First-principles data

Compound; Space group; Case; measured; Method; Remark; Result
ilmenite-type ZnSnO3; R-3, no. 148; Ge-on-Zn substitution (GeZn), 1 of 8 replaced; undoped ZnSnO3 (R-3): optical gap = 3.7 eV (at an unstated temperature, by optical absorption); r2SCAN0; doubtful; calculated width of the largest electronic gap close to E_F 2.795 eV
Al8AsSb7; P3m1, no. 156; Se-on-Sb substitution (SeSb) (site 2 of 7), 1 of 21 replaced; -; HSE06; -; "calculated width of the largest electronic gap close to E_F 0.779 eV; calculated E_LUMO − E_HOMO 0.000 eV"
chalcopyrite CdSiAs2; -; Ca-on-Cd substitution (CaCd), 1 of 8 replaced; undoped CdSiAs2 (I-42d): band gap = 1.55 eV; r2SCANh; -; "calculated width of the largest electronic gap close to E_F 1.558 eV; calculated E_LUMO − E_HOMO 1.558 eV"
Ga2AsSb; P1, no. 1; neutral Sb monovacancy (VSb) (site 1 of 2), 32-atom supercell; undoped GaAs0.5Sb0.5 (alloy, F-43m): band gap = 0.81 eV; LDA; -; "calculated width of the largest electronic gap close to E_F 0.310 eV; calculated E_LUMO − E_HOMO 0.000 eV"
RbAlS2; Ama2, no. 40; neutral Rb interstitial (Rb_{i}), 48-atom supercell; -; LAK; -; "calculated width of the largest electronic gap close to E_F 3.712 eV; calculated E_LUMO − E_HOMO 0.000 eV"
Cd3Hg4ZnTe8; Pm, no. 6; -; -; HSE06; -; "calculated width of the largest electronic gap close to E_F 0.596 eV; calculated E_LUMO − E_HOMO 0.596 eV"
CaSn2Br6; C2/m; Ga substituting for Sn, 1 in 6; -; HSE06; -; "calculated width of the largest electronic gap close to E_F 1.923 eV; calculated E_LUMO − E_HOMO 0.000 eV"
CdZn3Se2Te2; R3m, no. 160; neutral Te on the Cd site (TeCd), 32-atom supercell; -; HSE06; -; "calculated width of the largest electronic gap close to E_F 1.084 eV; calculated E_LUMO − E_HOMO 1.084 eV"